| compound | space group | system | experiment | theory | remark | result |
|---|---|---|---|---|---|---|
| Ag2CdInLa | P4/mmm | - | - | revTPSS | - | DOS within ~0.4 eV of EF 0.706 states/eV per atom |
| InSSc3 | R-3m | bismuth substituting for indium (Bi_In), site fraction 1/7 | - | r²SCAN | - | DOS within ~0.4 eV of EF 0.735 states/eV per atom |
| Au3Hf2 | - | (110) surface slab, thickness ≈ 7 Å, Hg substituted for the outermost Au | - | LDA | - | calculated bandgap energy 0.0 eV |
| (010)-oriented ordered LiBr0.5I0.5 surface | Cm | 4.3 Å thick film | - | HSE06 | - | VBM depth below vacuum 7.6 eV |
| chalcopyrite As2SiZn | I-42d | bismuth substituting for arsenic (Bi_As), site fraction 1/16 | undoped As2SiZn (chalcopyrite, I-42d): band gap = 1.74 eV (298 K, pseudodirect) | HSE06 | - | calculated largest gap near EF 1.609 eV; calculated energy gap between occupied and unoccupied states 1.609 eV |
| stannite-type Cu2GeTe4Zn | - | iridium substituting for zinc (Ir_Zn), site fraction 1/5 | - | SevenNet-l3i5 (machine-learned potential) | - | substitution energy E_sub 2.0 eV |
| ordered W0.5Mo0.5S2 | Cmm2 | two-dimensional crystal, 3-layer-thick film | bulk W0.5Mo0.5S2 (alloy, P63/mmc): smallest direct gap = 1.92 eV (80 K, reflectance) | HSE06+D3(BJ) | - | calculated minimum direct energy gap 2.170 eV |
| 6R-TaSe2 | R3m | Te substituting for Se (site 1 of 4), 1 in 16 | - | HSE06+D3(BJ) | doubtful: the cells may differ in a second way, such as a distortion that only some of them made, so their differences needn't come from the stated change | DOS within ~0.4 eV of EF 0.382 states/eV per atom |
| Pb4S2Se3Sn2Te | Amm2 | - | - | r²SCAN | doubtful: the cell and its end members may not have kept one structure | E_mix (ref. Pb2SnSSe2 and Pb2SnSTe2, both I4/mmm) 7.369 meV per atom |
| Hf2PtS3Se3 | Cm | two-dimensional crystal, 1L | - | HSE06+D3 | - | VBM depth below vacuum 6.2 eV |
| ordered Mn2Ga0.5Al0.5 | Cmmm | - | - | SevenNet-l3i5 (machine-learned potential) | doubtful: it relaxed to a cell whose proportions differ from the given one's by over 8%; without LO-TO splitting | maximum zone-center phonon frequency (no LO-TO splitting) 315 cm^-1 |
| MnSbTe | P3m1 | - | - | rev-vdW-DF2+SOC | - | DOS within ~0.2 eV of EF 0.521 states/eV per atom; largest local magnetic moment (spin contribution) 2.979 μ_B; maximum absolute site-resolved orbital moment m_orb 0.068 μ_B |
| Ag7Au4Sb | C2/m | - | - | PET-OMAD-S (machine-learned potential) | - | volume per atom 17 Å³/atom |
| Hf3In3Zr | P63/m | neutral boron at an interstitial site (B_i), 28-atom host supercell | - | HSE06 | - | DOS within ~0.4 eV of EF 0.479 states/eV per atom |
| F6MoV | R-3 | - | - | PBEsol | - | E_f -2.5 eV/atom |
| CaZnO2 | Pnma | - | - | r²SCAN | - | unit-cell edge length a 5.579 Å; unit cell dimension b 3.184 Å; c lattice constant 10.71 Å |
| Ti2TaNi2Al5 | P4/mbm | (100) surface, 4.3 Å film | - | HSE12s | doubtful: it includes the strain energy of another functional's geometry | surface energy 1.9 J/m2 |
| Ba2InO3Cl | P4/nmm | (100) surface, 6.3 Å film | - | HSE06 | - | EA 2.4 eV |
| AuCu2Sn3 | R-3c | neutral vacancy on the copper sublattice (V_Cu), 24-atom cell, μi = μi(pure element) | - | PET-MAD-S 1.6 (machine-learned potential) | - | defect formation energy 0.4 eV |
| B6Co4O13 | I-43m | neutral vacancy on the boron sublattice (V_B), 46-atom host supercell | - | LDA | not the ground state | net μ_spin per cell 27 μ_B; largest local magnetic moment (spin contribution) 2.674 μ_B |
| AgNbZr2 | P4/mmm | - | - | r²SCAN-L | - | DOS within ~0.2 eV of EF 1.055 states/eV per atom; avg. Fermi velocity vF 3.299 10⁵ m/s |
| BiRhS2 | R-3m | manganese substituting for rhodium (Mn_Rh), 14.3% Mn substitution | - | r²SCAN | - | unit-cell edge length a 3.533 Å; c lattice constant 24.29 Å; ⟨d⟩ from the doped site to its 6 NNs 2.412 Å; atomic volume change ΔΩ/Ω0 0.388 % |
| CTi2 | P-3m1 | - | - | HSE06 | - | DOS within ~0.4 eV of EF 0.518 states/eV per atom |
| (110)-oriented Cu4Mo surface | I4/mmm | 3.6 Å thick film | - | PET-OMat-S (machine-learned potential) | - | surface energy 1.7 J/m2 |